Simulation summary

Calculations on zinc-blende CdTe (F-43m) (+1.6% uniaxial strain along [110], other dimensions held) with DFT-HSE06 (remark: without LO-TO splitting) yield a highest phonon wavenumber at q = 0 (without LO–TO splitting) of 133 1/cm. Experimentally, unstrained CdTe (F-43m) has a highest zone-centre phonon of 141 cm⁻¹ (Raman scattering).
With DFT-HSE06, we obtain for Heusler ScCu2In (under biaxial strain of +2% in the (001) plane, other dimensions fixed) (remark: without LO-TO splitting) a highest phonon wavenumber at q = 0 (without LO–TO splitting) of 221 1/cm.
Calculations on MgPt2In (I4/mmm) ((001) plane strained biaxially by +1.5%) with DFT-PBEsol (remark: without LO-TO splitting) yield a highest phonon wavenumber at q = 0 (without LO–TO splitting) of 279 1/cm.
With rVV10, we obtain for BiInSb2S6 (Cm) (remark: without LO-TO splitting) a highest phonon wavenumber at q = 0 (without LO–TO splitting) of 277 1/cm.
Calculations on SnGe4C (I-4m2) with DFT-r2SCAN (remark: without LO-TO splitting) yield a highest phonon wavenumber at q = 0 (without LO–TO splitting) of 494 1/cm.
Calculations on Pt2AgAu5 (I4/mmm) (-3% strain along [110], no Poisson relaxation) with EAM (force field) (remark: without LO-TO splitting) yield a highest phonon wavenumber at q = 0 (without LO–TO splitting) of 180 1/cm.
Calculations on GaAl4P2As3 (I-4m2) with GFN1-xTB (tight binding) (remark: without LO-TO splitting) yield a highest phonon wavenumber at q = 0 (without LO–TO splitting) of 400 1/cm.
Calculations on Rb2AgIrCl6 (I4/m) with PET-MAD-S 1.6 (machine-learned potential) (remark: without LO-TO splitting) yield a highest phonon wavenumber at q = 0 (without LO–TO splitting) of 323 1/cm.